DFT results

Within Hartree-Fock, 2H-AgInO2 (P63/mmc) is found to have a computed energy gap of 9.56 eV. When AgInO2 (3-layer polytype, R-3m) is measured, the band gap is 2.1 eV (powder, diffuse reflectance).

PtCoSi (F-43m) (on the lattice of IrPtSi) was studied in r2SCAN, where its average nearest-neighbor distance equals 2.444 Å and its mean bond length between the Co site and its 4 nearest neighbours equals 2.444 Å.

Zn5MgS3Se3 (P3m1) was studied in r2SCAN, where its lowest optical phonon frequency at Γ (imaginary shown as negative) equals 33.84 1/cm, its in-plane (⊥ c) lattice thermal conductivity at room temperature equals 13.41 W/mK and its mean phonon thermal conductivity κ_ph at room temperature, excluding phonon-isotope scattering equals 12.04 W/mK.

Within r²SCAN+D3(BJ), ordered ZrSe1.75S0.25 (Cm) is found to have a volume per atom of 25.6 Å³ per atom.

Within rVV10, PtZr3Se8 (P-3m1) (at 1.5 GPa) is found to have a lowest optical phonon frequency at Γ (imaginary shown as negative) of 21.75 1/cm.

Pt2Mo-type Ni2V (+1.6% biaxial strain in the (010) plane) was studied in HSE12s, where its computed energy gap equals 0.00 eV.

Within mBEEF, ordered PbSe0.5S0.25Te0.25 (Pm) is found to have a volume per atom of 36.8 Å³ per atom.

Pt2YCa (P4/mmm) (-1.5% uniaxial strain along [001]) was studied in r2SCAN, where its lattice constant a equals 3.498 Å, its unit-cell parameter c equals 6.866 Å, its mass per unit volume equals 10.26 g/cm3, its average nearest-neighbor distance equals 2.980 Å, its minimum first-shell distance around Pt equals 2.947 Å and its longest center-to-vertex distance in the Pt coordination polyhedron equals 3.659 Å.

Within LDA, InRh2Mg (Fm-3m) is found to have a DOS within ~0.2 eV of E_F of 0.329 states/eV per atom and a mean Fermi speed of 6.942 10⁵ m/s.

ordered CuIn0.5Ga0.5Se2 (I-4) (+2% uniaxial strain along [110]) was studied in r2SCAN, where its volume per atom equals 23.3 Å³ per atom.

TiHf3CN3 (P4mm) was studied in PBEsol, where its c33 equals 579.0 GPa, its c44 equals 151.6 GPa, its Poisson's ratio (Voigt–Reuss–Hill average) equals 0.224, its longitudinal acoustic velocity (polycrystalline average) equals 6.573 km/s, its shear sound speed (polycrystalline) equals 3.922 km/s and its Debye characteristic temperature from elastic data equals 578.1 K.

Within PET-OMat-S (machine-learned potential), Ni3Ge (P63/mmc) (+2.4% uniaxial strain along [1-100]) is found to have a lowest optical phonon frequency at Γ (imaginary shown as negative) of 29.80 1/cm.

Within SevenNet-l3i5+D3(BJ) (machine-learned potential), ordered Zn0.5Hg0.5S (P3m1) is found to have a formation energy of -0.50 eV/atom.

Sn2AuCu2Ag (I4mm) was studied in PBEsol, where its DOS within ~0.2 eV of E_F equals 0.296 states/eV per atom, its Voigt–Reuss–Hill shear modulus equals 28.45 GPa, its E_VRH equals 77.97 GPa, its c11 equals 133.0 GPa, its c12 equals 65.85 GPa and its c13 equals 86.15 GPa.

Within MS2, ordered InAl0.5Ga0.5Se3 (P1) is found to have a computed energy gap of 1.47 eV.

Cu3Ag2Ta (P4mm) (at 4 GPa) was studied in r2SCAN, where its DOS within ~0.2 eV of E_F equals 0.483 states/eV per atom.

Hg2Cd2Se3Te (Pm) was studied in SevenNet-l3i5 (machine-learned potential), where its formation energy equals -0.37 eV/atom.

Within BLYP, CsAgZnTe2 (I-4m2) is found to have a computed energy gap of 0.61 eV.

Within rVV10, W3HfSe7Te (P3m1) is found to have a formation energy of -0.51 eV/atom.

IrPbF6 (R-3) was studied in SevenNet-l3i5 (machine-learned potential), where its volume per atom equals 18.4 Å³ per atom.

NbHfZrN3 (P3m1) (-1.5% biaxial strain in the (0001) plane) was studied in rev-vdW-DF2, where its volume per atom equals 11.3 Å³ per atom.

ordered Cs1.5Rb0.5Te (P-4m2) (-0.75% biaxial strain in the (001) plane) was studied in r²SCAN+D3(BJ), where its lowest optical phonon frequency at Γ (imaginary shown as negative) equals 36.39 1/cm, its average electronic part of the relative permittivity equals 3.312, its directionally averaged long-wavelength refractive index equals 1.820 and its birefringence (n_e − n_o) equals 0.004.

InNaAg2I4 (P2/m) (on the lattice of K2NaInI4) was studied in r2SCAN (remark: without LO-TO splitting), where its highest Γ-point phonon frequency equals 118 1/cm.

IrTi5 (Cmmm) was studied in PBEsol, where its Debye characteristic temperature from elastic data equals 354.6 K.